Simulation summary

We ran r2SCAN meta-GGA on Ba3CaGeN4 (P-1) and found that its mean atomic volume is 20.7 Å^3/atom. When SnSiF (P-3) is calculated with r2SCAN+rVV10, the mean atomic volume is 21.9 Å^3/atom. We ran r2SCAN meta-GGA on SrV3NSe4 (Pmma) and found that its mean atomic volume is 20.3 Å^3/atom. When Nb3N2 (P-31m) is calculated with r2SCAN meta-GGA, the mean atomic volume is 12.3 Å^3/atom. When LiAg2F6 (P3) is calculated with r2SCAN meta-GGA, the mean atomic volume is 13.0 Å^3/atom. We ran r2SCAN meta-GGA on Ba3RhSe5 (P63/mcm) and found that its mean atomic volume is 28.3 Å^3/atom. When Nb5B3 (Pnma) is calculated with r2SCAN meta-GGA, the mean atomic volume is 13.1 Å^3/atom. We ran r2SCAN meta-GGA on PtInSi2 (P4/nmm) and found that its mean atomic volume is 17.5 Å^3/atom. We ran r2SCAN+U on NiFeInO4 (R3m) and found that its mean atomic volume is 11.2 Å^3/atom. When Au2ZrTiO5 (R-3m) is calculated with r2SCAN+U, the mean atomic volume is 15.3 Å^3/atom. When Co3Ag3Sb4 (Pm) is calculated with r2SCAN+rVV10, the mean atomic volume is 17.9 Å^3/atom. We ran r2SCAN meta-GGA on AuMoN (P-31m) and found that its mean atomic volume is 12.9 Å^3/atom. When Ir2VO7 (Cc) is calculated with r2SCAN+rVV10, the mean atomic volume is 10.4 Å^3/atom. We ran r2SCAN meta-GGA on RbF (rubidium fluoride) (Cmcm) and found that its mean atomic volume is 20.8 Å^3/atom. As measured, RbF (Fm-3m) has a volume of 22.43 Å³/atom (diffraction). We ran r2SCAN meta-GGA on NbMn4Ga2C3 (R-3m) and found that its mean atomic volume is 11.4 Å^3/atom. When LiZnCo4Mo2N8 (P-42m) is calculated with r2SCAN meta-GGA, the mean atomic volume is 11.4 Å^3/atom. When LaMg2AsS5 (P63/mmc) is calculated with r2SCAN+rVV10, the mean atomic volume is 24.4 Å^3/atom. We ran r2SCAN meta-GGA on CuHfO3 (P21) and found that its mean atomic volume is 11.7 Å^3/atom. We ran r2SCAN meta-GGA on La3B2 (C2/m) and found that its mean atomic volume is 24.7 Å^3/atom. We ran r2SCAN+rVV10 on Na3SbTeSe3 (R3m) and found that its mean atomic volume is 27.3 Å^3/atom. When ordered Sr0.5Ca0.5S (P4/nmm) is calculated with r2SCAN meta-GGA, the mean atomic volume is 25.4 Å^3/atom. When AgTeO3 (R3) is calculated with r2SCANh, the mean atomic volume is 14.4 Å^3/atom. When KCuNiF6 (P4/nmm) is calculated with r2SCAN+U, the mean atomic volume is 13.0 Å^3/atom. When In3Ti2S8 (Imm2) is calculated with r2SCAN meta-GGA, the mean atomic volume is 22.2 Å^3/atom. We ran r2SCAN meta-GGA on Na4Li2ZrTi3Te9 (P3m1) and found that its mean atomic volume is 26.7 Å^3/atom. When CaY2Ag2O5 (P21/m) is calculated with r2SCAN meta-GGA, the mean atomic volume is 15.9 Å^3/atom. When YMnInO5 (C2/m) is calculated with r2SCAN+U, the mean atomic volume is 12.4 Å^3/atom. We ran r2SCAN+rVV10 on AlNbMoO7 (P2/c) and found that its mean atomic volume is 10.8 Å^3/atom. We ran r2SCAN+U+rVV10 on CoAl3O4F4 (Pmm2) and found that its mean atomic volume is 9.8 Å^3/atom. When Na6Cd2O2(O2)3 (P3m1) is calculated with r2SCAN+rVV10, the mean atomic volume is 13.1 Å^3/atom. We ran r2SCAN meta-GGA on LaTi2N3 (I4/mmm) and found that its mean atomic volume is 13.0 Å^3/atom. When InTa3N6 (Ibca) is calculated with r2SCAN meta-GGA, the mean atomic volume is 12.1 Å^3/atom.